Computed values

When Sm3PbC (Pm-3m) is calculated with r²SCAN, the energy of formation is -0.6 eV per atom.
We ran r²SCAN+rVV10 on CsMnCl3 (P63/mmc) and found that its volume is 27 Å³ per atom. Measurements on CsMnCl3 (R3m) find a volume of 28.11 Å³/atom (diffraction).
When In2ZrF6 (Pnnm) is calculated with PBE, the theoretical band gap is 3.6 eV.
We ran a learned potential, which relaxed it where DFT didn't on Na7Sb6S13 (R-3) and found that its volume, as a learned potential alone relaxes it is 22.35 Å³ per atom, its formation energy, as a learned potential alone relaxes it is -0.786 eV per atom and its energy above rivals, as a learned potential alone relaxes it is 38 meV per atom.
When BeB7 (Cm) is calculated with r²SCAN+rVV10, the energy of formation is -0.1 eV per atom.
When filled skutterudite ThRu4P12 is calculated with HSE06, the theoretical band gap is 0.4 eV.
We ran r²SCANh on Ba4As2O (Cmce) and found that its theoretical least direct gap is 1.55 eV, its density is 5.14 g/cm³ and its energy above competing phases is -23 meV/atom.
We ran PBE on TcO3F (P21/c) and found that its energy of formation is -1.5 eV per atom.
When perovskite NdNiO3 (Pnma) is calculated with PBE, the density is 7.34 g/cm³, the energy above competing phases is -22 meV/atom and the states at Fermi level is 0.33 per eV per atom.
We ran r²SCAN on Pu2O2S (P-3m1) and found that its theoretical band gap is 0.5 eV.
When SrSmIr (Pnma) is calculated with r²SCAN, the volume is 28 Å³ per atom.
We ran r²SCAN+rVV10 on Fr2LiIr(CN)6 (Fm-3m) and found that its density is 4.41 g/cm³ and its energy above competing phases is -15 meV/atom.
When Li2MnN2 (Ibam) is calculated with r²SCAN+rVV10, the net moment is 0.0 μB per atom.
We ran r²SCAN+U on MgMnCl4 (P2/m) and found that its volume is 24 Å³ per atom.
We ran r²SCAN on the (112) facet of Ti3NbAl2 (I4/mmm) and found that its work function is 3.9 eV.
We ran r²SCAN on NaAg(NO2)2 (Fdd2) and found that its energy of formation is -0.5 eV per atom.
We ran the RPA on the volume (on PBEsol's orbitals) on RbNa2BO3 (Pmmn) and found that its volume by the RPA is 13.70 Å³ per atom. Measurements on it find a volume of 13.81 Å³/atom (diffraction).
When Sr2GaNbO6 (I4/m) is calculated with GW (G₀W₀@r²SCAN), the theoretical band gap is 5.5 eV. Experiment gives it a band gap of 3.8 eV (powder, diffuse reflectance).
When Mg3W2Cl12 (P-31m) is calculated with r²SCAN+U, the net moment is 0.0 μB per atom.
When double perovskite Ba2LuTaO6 is calculated with PBE, the density is 8.01 g/cm³ and the cohesive energy is 6.65 eV/atom.
We ran r²SCAN on CsTi4Sb12 (Im-3) and found that its energy of formation is -0.2 eV per atom.
We ran PBE on Hf2WB6 (R-3m) and found that its energy of formation is -0.7 eV per atom.
We ran r²SCAN on HfTaSe (P4/nmm) and found that its volume is 21 Å³ per atom.
We ran an optimally tuned hybrid (PBE-based, from PBEsol's permittivity) on Cd3AsI3 (Cm) (permittivity: PBEsol) and found that its tuned share of exact exchange at short range is 46.6 % and its spread of the Wannier function that it's tuned on is 2.29 Å².
When YPtGe (Pnma) is calculated with r²SCAN, the volume is 19 Å³ per atom.
When K3AgSnS4 (P2/c) is calculated with HSE06, the theoretical band gap is 2.1 eV.
When BiTe (Fm-3m) is calculated with PBE, the energy of formation is -0.1 eV per atom. As measured, BiTe (P-3m1) has a formation enthalpy of -34 kJ/mol (298 K, EMF of concentration cells).
We ran r²SCAN+rVV10 on Pd2SiS4 (P4/nmm) and found that its net moment is 0.0 μB per atom.
We ran r²SCAN+rVV10 on ordered Rb0.5Na0.5CuO2 (P-1) and found that its volume is 15 Å³ per atom.
When LaBiCu2S4 (P-1) is calculated with PBE, the volume is 21 Å³ per atom.
When Na2Be4SiP2 (I4/mmm) is calculated with r²SCAN+rVV10, the net moment is 0.0 μB per atom.
We ran r²SCAN on In2AlF5 (P4/mmm) and found that its density is 4.05 g/cm³, its energy above competing phases is 92 meV/atom and its cohesive energy is 4.38 eV/atom.